TaVO5 (Pm, #6), P = 5 GPa by r2SCAN -> hole effective mass mh* harmonically averaged over directions 1.766 m_e
Y2InN3 (P-3m1), +2% uniaxial strain along [0001] by PBE -> total energy per atom referenced to zero strain 4.687 meV atom⁻¹, σ (uniaxial, tension positive) 5.521 GPa
α-quartz SiO2 (P3221), +3% biaxial strain in the (0001) plane by non-SCC DFTB (tight binding) -> V/N 13 A^3/atom; vs measured: unstrained SiO2 (P3221): volume = 12.56 Å³/atom (298 K, diffraction)
Cd2SSe (P3m1) by PBE0 -> calculated direct gap Eg,dir 2.455 eV
scandium tantalate (ScTaO4) (Cmmm, #65) by MACE-MPA-0 (machine-learned potential) (remark: without LO-TO splitting) -> highest optical phonon frequency at Γ 775 cm-1
BiSbSeTe2 (C2/m, #12), under biaxial strain of -0.8% in the (100) plane by PET-OMAD-S+D3(BJ) (machine-learned potential) -> V/N 29 A^3/atom
GaAlAsSb (R3m), +0.8% biaxial strain in the (0001) plane by PBE -> calculated E_gap 0.0 eV
Mo2CoNiP2 (P-62m) by PBEsol -> near-Fermi-level density of states (DOS, window half-width ≈ 0.4 eV) 0.636 states/eV per atom
AuIn4 (Ccce, #68) by r2SCAN -> lattice constant a 6.429 Å, length of lattice vector b 12.07 Å, lattice parameter c 6.426 Å, crystallographic density Dx 8.741 g/cm^3, mean nearest-neighbour distance 2.860 Å, shortest Au–neighbor distance in the first coordination shell 2.860 Å
Ga3AlSbPAs2 (Pm, #6), under biaxial strain of +0.75% in the (001) plane by PBE0@PBE -> calculated E_gap 1.8 eV
MnFe5Sn2Ge2 (Cm, #8), +2% [100] uniaxial strain by MACE-MPA-0 (machine-learned potential) -> total energy per atom referenced to zero strain 2.291 meV atom⁻¹, σ (uniaxial, tension positive) 2.384 GPa
Mg2CdZn3O6 (P3m1) by MACE-MPA-0 (machine-learned potential) (remark: without LO-TO splitting) -> highest optical phonon frequency at Γ 558 cm-1
ordered HfS1.75Se0.25 (P3m1, #156), -2.25% biaxial (0001) strain at constant perpendicular cell length by r²SCAN+rVV10 -> conduction-band effective mass 0.47 m_e
HfTaCN (P4/mmm, #123) by PBEsol -> minimum optical phonon frequency ω_min at the Γ point (imaginary modes negative) 147.0 cm-1
PbTiCl3I3, sheet, +0.8% biaxial strain in its plane by HSEsol -> calculated direct gap Eg,dir 2.278 eV
Bi2Sb2Se3Te3 (Cm) by PET-OMat-S+D3(BJ) (machine-learned potential) -> minimum optical phonon frequency ω_min at the Γ point (imaginary modes negative) 26.24 cm-1
SnSb2S2Te2, sheet, in-plane strain: +0.5%, biaxial by HSE06@PBE (remark: doubtful) -> ionization potential (IP) 4.8 eV
zinc germanium nitride (ZnGeN2) (R3m, #160), under biaxial strain of -0.8% in the (0001) plane by LDA -> V/N 11 A^3/atom; vs measured: unstrained ZnGeN2 (Pna21): volume = 11.40 Å³/atom (diffraction)
HfZrNb2O8 (P-4m2), -1.5% biaxial strain in the (001) plane by PBE -> V/N 11 A^3/atom
BiFe7O12 (Cm, #8) by PBE+U -> net spin moment 0.2 μ_B/atom
Si3Ge2Sn (Imm2, #44), -1.6% [100] uniaxial strain by PBEsol -> V/N 23 A^3/atom
Ba3Cd2As4 (C2/m, #12), under biaxial strain of -0.5% in the (100) plane by CHGNet 0.3.0+D3(BJ) (machine-learned potential) -> total energy per atom referenced to zero strain 0.177 meV atom⁻¹, average of the two in-plane principal stresses (tension taken as positive) -0.198 GPa
TlSe-type In0.5Ga0.5Se (I4/mcm, #140), under biaxial strain of -1.5% in the (100) plane by r2SCAN -> total energy per atom referenced to zero strain 2.819 meV atom⁻¹, average of the two in-plane principal stresses (tension taken as positive) -1.117 GPa
MnPTe3 (C2/m, #12), under biaxial strain of -1% in the (001) plane by vdW-DF -> near-Fermi-level density of states (DOS, window half-width ≈ 0.2 eV) 0.385 states/eV per atom, largest local spin magnetic moment μ_spin 2.763 μ_B
Al2PSb (P3m1), -1% uniaxial strain along [11-20] by HSE06@PBE -> calculated E_gap 0.8 eV
Mn2Co2N (P4/mmm, #123), under biaxial strain of +1% in the (110) plane by r2SCAN -> near-Fermi-level density of states (DOS, window half-width ≈ 0.2 eV) 0.594 states/eV per atom, spin polarization ratio near the Fermi energy -15.95 %, largest local spin magnetic moment μ_spin 3.144 μ_B
ordered InP0.5As0.5 (P-4m2, #115), under biaxial strain of +2.4% in the (001) plane by PET-MAD-S 1.6+D3(BJ) (machine-learned potential) (remark: without LO-TO splitting) -> highest optical phonon frequency at Γ 293 cm-1
CoNi4Si10 (I4/m), +4.5% shear strain between [001] and [100] by PBEsol -> calculated E_gap 0.0 eV
Ta4WN5 (P-6m2) by WC -> calculated E_gap 0.0 eV
Ru2NS (Pmm2, #25) by LDA -> V/N 12 A^3/atom
Cs2TlBiBr6 (Fm-3m) by revPBE -> conduction-band effective mass 0.25 m_e
rhombohedral bismuth ferrite, +2% [0001] uniaxial strain by LDA+U (remark: not the ground state) -> net spin moment 1.0 μ_B/atom; vs measured: BiFeO3 (perovskite): saturation moment per atom = 0.01 μB (in a saturating field, 5 K, weak ferromagnetism of canted antiferromagnet, epitaxial film, SQUID magnetometry)